{"compound": "monoclinic Pt2OsSc8", "space_group": "C2/m, No. 12", "method": "the Boltzmann equation for a metal (r2SCAN, scaled by Ziman's formula, with PBEsol's spin-orbit correction)", "Ziman resistivity ρ_e-ph at T = 77 K (r²SCAN plus SOC correction, if any) [uOhm cm]": 36.92}
{"compound": "orthorhombic AlMg14CuO16", "space_group": "Pmmm, No. 47", "method": "r²SCAN", "thermal-conductivity-weighted median phonon mean free path at 300 K from r2SCAN BTE calculations [nm]": 23.4, "mean κ_lat at 300 K with no phonon–isotope scattering (r2SCAN phonon BTE) [W/m·K]": 9.66, "four-phonon contribution to the total scattering rate of heat-carrying phonons at 300 K (BTE, r2SCAN) [%]": 17.5}
{"compound": "tetragonal Nb3Sr2RbO10", "space_group": "P4/mmm, No. 123", "method": "r²SCAN", "atomic volume [Å³/atom]": 14.7, "lab value": "volume = 14.48 Å³/atom (diffraction)"}
{"compound": "trigonal Os2MnZr3", "space_group": "P-3m1, No. 164", "method": "r²SCAN", "shear modulus [GPa]": 62, "Young's modulus [GPa]": 165}
{"compound": "B2 ScPt", "space_group": "Pm-3m", "method": "r²SCAN", "calculated density [g cm⁻³]": 11.25, "E_compound − E_competing phases [meV atom⁻¹]": 15, "cohesive energy [eV atom⁻¹]": 6.15, "density of states at the Fermi level [per eV per atom]": 0.54}
{"compound": "cubic GaSc3O", "space_group": "Pm-3m, No. 221", "method": "r2SCAN+rVV10", "magnetization M [μB per atom]": 0.00}
{"compound": "cubic ZnAu2Hf", "space_group": "Fm-3m, No. 225", "method": "r²SCAN", "atomic volume [Å³/atom]": 17.5}
{"compound": "Mn5Ga", "space_group": "Cmmm", "method": "r²SCAN", "K_0 [GPa]": 86}
{"compound": "orthorhombic Y4O4S3", "space_group": "Amm2, No. 38", "method": "r2SCAN, static, by perturbation theory", "largest static nonlinear optical coefficient d for parallel polarisations [pm/V]": 8.59, "static Kurtz–Perry effective NLO coefficient d_KP [pm/V]": 4.907}
{"compound": "wurtz-stannite CdLi2GeO4", "method": "r2SCAN+rVV10", "computed band gap E_g [eV]": 3.06}
{"compound": "rhombohedral VTiS3", "space_group": "R-3, No. 148", "method": "r²SCAN", "K_0 [GPa]": 68}
{"compound": "tetragonal Ga2CuAsS2", "space_group": "I-4m2, No. 119", "method": "phonons at Γ and the response to a field (r2SCAN)", "low-frequency dielectric constant used as input to AMSET": 12.1, "effective polar-mode energy E_po [meV]": 37}